Simulation summary

| Crystal | Symmetry | System | Theory | Remark | Result | experiment |
|---|---|---|---|---|---|---|
| ordered Cd0.5Zn0.5S | P-4m2 | external pressure of 1.5 GPa | GGA-PBE | - | calculated smallest direct gap 1.561 eV | - |
| MnFeNi6 | Cmmm | under biaxial strain of -1.5% in the (001) plane | r2SCAN+rVV10 | - | net magnetic moment 1.3 μB per atom | - |
| In2AlNSb2 | P3m1 | - | GGA-PBEsol | - | volume 26 Å³ per atom | - |
| Pt3Ni3P2 | P-4m2 | - | GGA-PBEsol | - | density 13.49 g/cm³; mean distance to the nearest neighbour 2.464 Å; lattice constant a 3.607 Å; lattice constant c 7.790 Å; mean distance from the P site to its 12 nearest neighbours 2.625 Å | - |
| Co3Pt2Cu3 | P-4m2 | uniaxial strain ε = +1.5% along [001] | GGA-PBEsol | - | volume 12 Å³ per atom | - |
| LiAgF2 | R-3m | - | r²SCAN | - | static dielectric constant 8 | - |
| SnZr3O8 | Amm2 | lattice fixed to that of CeZr3O8 | rev-vdW-DF2 | doubtful | hole mass (harmonic mean over directions) 1.920 m_e | - |
| ThCr2Si2-type LaCo2P2 | - | without spin polarization | GGA-PBEsol | doubtful | lattice constant a 3.683 Å; lattice constant c 11.40 Å | LaCo2P2 (I4/mmm): a = 3.815, c = 11.04 Å |
| EuAl2Se4 | Cccm | - | PBE+U | - | calculated gap between filled and empty bands at the mesh's k-points, which can be wider than the band gap (0 if under 0.1 eV) 2.54 eV | - |
| InGaSe3 | - | 2D sheet, uniaxial strain of +1% in the sheet plane, transverse to the shortest primitive vector | GGA-PBEsol | doubtful | ionization potential 6.1 eV | - |
| 2H-CuAlO2 | - | under biaxial strain of +1% in the (0001) plane | GGA-PBEsol | doubtful | strain normal to the (0001) plane -0.340 % | - |
| Al2Cu | I4/mmm | uniaxial strain ε = -2% along [100] | GGA-PBEsol | doubtful | energy relative to the unstrained cell 2.493 meV/atom | - |
| ordered Si0.5Ge0.5 | P-3m1 | lattice fixed to that of SiSn | GFN1-xTB (tight binding) | without LO-TO splitting | highest zone-center phonon frequency 337 cm⁻¹ | Si0.5Ge0.5 (diamond-type random alloy, Fd-3m): highest zone-centre phonon 490 cm⁻¹ (film, 300 K, Raman scattering) |
| Ge2SSe3 | P3m1 | on the lattice of Ti2SSe3 | PBE+D3(BJ) | - | density of states within about 0.2 eV of the Fermi level 0.239 states/eV per atom | - |
| HfSn3O6 | P4/mmm | external pressure of 6 GPa | optB88-vdW | - | calculated band gap 2.0 eV | - |
| ordered WS0.5Se1.5 | P2_1/m | - | optB88-vdW | - | volume 21 Å³ per atom | - |